At the DFT-PBEsol level, tetragonal NaAlSiO₄ [I4̄] shows a lowest optical phonon frequency at Γ (imaginary shown as negative) of 133.4 cm-1, a direction-averaged optical dielectric constant of 2.414, a long-wavelength refractive index n∞ averaged over polarisation directions of 1.554 and a linear birefringence (e-ray index minus o-ray index) of 0.010. In experiments on NaAlSiO4 (nepheline, P63), the refractive index is 1.542 (at 589 nm) and the size of the birefringence is 0.004. According to optB88-vdW, C5H4N2O2 [P21/m] (-2% uniaxial strain along [010]) has a volume per atom of 9.4 A^3/atom. Experimentally, unstrained C5H4N2O2 (P21/m) has a volume of 10.17 Å³/atom (293 K, diffraction). At the DFT-r2SCAN level, La3Cu2Ge4 [C2/m] (+2.4% uniaxial strain along [100]) shows a first-shell La bond distance (max.) of 3.450 angstrom and a mean ε_trans of -0.481 %. At the DFT-r2SCAN level, tetragonal Zr₃Pt₄As₄ [I4̄2m] shows a crystallographic density Dx of 9.815 g/cm^3, a mean nearest-neighbour (NN) spacing of 2.627 angstrom, a cell length a of 6.163 angstrom, a cell parameter along the c axis of 12.06 angstrom and an average distance from the As site to its first coordination shell of 2.784 angstrom. According to DFT-r2SCAN, Pt2CuAl4 [C2/m] has an average Pt-site bond length (11 nearest neighbors) of 2.708 angstrom. According to DFT-r2SCAN, phi-AgIn₂ [I4/mcm] (+1% [110] uniaxial strain) (remark: doubtful: the k-mesh, or the interpolation on it, may be too coarse) has a cell length a of 6.861 angstrom, a cell parameter along the c axis of 5.725 angstrom and a mean ε_trans of -0.463 %. Experiment gives unstrained AgIn2 (I4/mcm) a = 6.881, c = 5.62 Å (diffraction). At the DFT-HSE06 level, hexagonal Pt₂In [P6₃/mmc] shows an electronic DOS in a window of about ±0.2 eV centered on the Fermi energy of 0.201 states/eV per atom. At the DFT-r2SCAN level, tetragonal LaZrPd₆ [P4/mmm] (+0.75% [100] uniaxial strain) shows a cell parameter along the c axis of 8.207 angstrom, a crystallographic density Dx of 10.42 g/cm^3, a mean nearest-neighbour (NN) spacing of 2.828 angstrom, a minimum first-shell distance around Zr of 2.800 angstrom, a first-shell Zr bond distance (max.) of 2.905 angstrom and a mean ε_trans of -0.236 %. According to DFT-r2SCAN, ScGe3S6H3 [R3m] has a conduction-band effective mass of 0.69 m_e. According to PET-OMAD-S (machine-learned potential), orthorhombic Ta₃Cr₅ [Cmmm] (+1.5% [010] uniaxial strain) has an E_strain of 1.504 meV/atom and a uniaxial stress (tension positive) of 2.348 GPa. At the DFT-r2SCAN level, triclinic Y₄AlIn₃O₁₂ [P1̄] shows a crystallographic density Dx of 6.196 g/cm^3, a mean nearest-neighbour (NN) spacing of 2.084 angstrom, a cell length a of 5.385 angstrom, a cell parameter along the b axis of 5.718 angstrom, a cell parameter along the c axis of 8.000 angstrom and an average Al-site bond length (6 nearest neighbors) of 1.959 angstrom. According to DFT-r2SCAN, Mn3P [Cmcm] (remark: not the ground state) has an electronic DOS in a window of about ±0.2 eV centered on the Fermi energy of 0.629 states/eV per atom, a spin polarization P close to the Fermi level of -11.67 % and a maximum site-projected spin moment of 3.607 μ_B.